Calculated properties

| compound | symmetry | system | method | remark | result | lab value |
|---|---|---|---|---|---|---|
| Ta5NbS8 | Pm | at 4.5 GPa | r²SCAN | - | longest center-to-vertex distance in the Ta coordination polyhedron 2.835 Å; volume change -4.182 % | - |
| Cs₂RbCrF₆ (cesium rubidium chromium fluoride) | Fm3̄m | - | HSEsol | - | calculated band gap 5.9 eV | - |
| CaFe₂Si₂ (calcium iron silicide) | I4/mmm | -2% uniaxial strain along [001] | r²SCAN | - | net spin moment 0.8 μ_B/atom | - |
| phi-AgIn₂ | - | +1.5% uniaxial strain along [001], other dimensions held | r2SCAN+SOC | - | calculated band gap 0.0 eV | unstrained AgIn2 (C16, I4/mcm): band gap 0 eV (a metal, no gap) |
| TiSn3S7Se | R3m | +2% uniaxial strain along [0001], other dimensions held | r²SCAN | doubtful | directionally averaged hole effective mass (harmonic mean) 1.463 m0 | - |
| B20-type MnGe | - | spins up-up-down-down | rMGGAC | - | net spin moment 0.0 μ_B/atom | MnGe (B20, P213): saturation moment per atom 0.95 μB (in a saturating field, 5 K, approximate; field-induced technical saturation above about 13 T, helimagnet, magnetization curves) |
| MoN (molybdenum nitride) | P6₃/mmc | +2.4% uniaxial strain along [1-100] | PET-OMat-S (machine-learned potential) | - | volume 10 Å³ per atom | unstrained MoN (P63mc): volume 10.01 Å³/atom (diffraction) |
| Ca-Zn-In compound CaZn₃In | I4mm | -2% biaxial strain in the (100) plane | MACE-MPA-0 (machine-learned potential) | - | volume 21 Å³ per atom | - |
| ZrRuCoGa | F-43m | - | r²SCAN | - | enthalpy of formation -0.5 eV atom⁻¹ | - |
| ordered Si₀.₁₂₅Ge₀.₈₇₅ | P4̄m2 | +1.5% uniaxial strain along [001] | r²SCAN | - | volume 23 Å³ per atom | - |
| Rb₂MgMnF₆ (rubidium magnesium manganese fluoride) | P4/mmm | - | r²SCAN | not the ground state | net spin moment 0.5 μ_B/atom | - |
| Fe₂NiIrGe₈ (iron nickel iridium germanide) | Immm | - | SevenNet-l3i5 (machine-learned potential) | - | frequency of the lowest Γ-point optical mode (negative values denote imaginary frequencies) -41.42 1/cm | - |
| Mg2CdZnTe4 | I-42m | - | M08-SO | - | calculated band gap 3.6 eV | - |
| KLiZnTe₂ (potassium lithium zinc telluride) | I4̄m2 | - | LDA | - | incompressibility 31 GPa | - |
| Mg₂Ta₂O₇ (magnesium tantalum oxide) | Fd3̄m | - | SCAN | - | enthalpy of formation -2.9 eV atom⁻¹ | - |
| delafossite CuInO₂ | R3̄m | +2.25% shear strain between [0001] and [11-20] | PBEsol+D3 | doubtful: the gap is so narrow that the bands may be inverted | directionally averaged hole effective mass (harmonic mean) 3.261 m0 | - |
| RbReO₄ (rubidium rhenium oxide) | I4₁/a | +1% biaxial strain in the (100) plane | HSE06 | - | calculated smallest valence-to-conduction band gap at the same k-point 5.819 eV | - |
| wurtzite-derived BeSiN₂ | - | -2.4% uniaxial strain along [010] | PBEsol | - | static dielectric constant ε_0 9 | - |
| Y-Cu-Ga compound YCuGa | C2/m | - | SevenNet-0 (machine-learned potential) | - | G_VRH 18.05 GPa; Young's modulus (Voigt–Reuss–Hill average) 50.02 GPa; polycrystalline Poisson's ratio ν (Hill average) 0.386; v_L (polycrystal) 3.894 km s⁻¹; polycrystalline shear wave velocity 1.680 km s⁻¹; Θ_D (elastic) 210.9 K | - |
| YInPb2O7 | Imma | - | PET-OMat-S (machine-learned potential) | without LO-TO splitting | highest phonon wavenumber at q = 0 (without LO–TO splitting) 615 1/cm | - |
| La-Co-Pd-Sn compound La₄CoPdSn₈ | Cm | - | BEEF-vdW | - | electronic density of states near the Fermi level (within about 0.4 eV) 0.610 states/eV per atom | - |
| Pb₄HgTe₅ (lead mercury telluride) | I4/mmm | - | PET-MAD-S 1.6 (machine-learned potential) | - | volume 34 Å³ per atom | - |
| Re-In compound Re₅In | Cmmm | - | WC | - | calculated band gap 0.0 eV | - |
| MgLu₂B₆ (magnesium lutetium boride) | P6/mmm | P6/mmm order with 67% unlike pairs | WC | - | electronic density of states near the Fermi level (within about 0.4 eV) 0.265 states/eV per atom | - |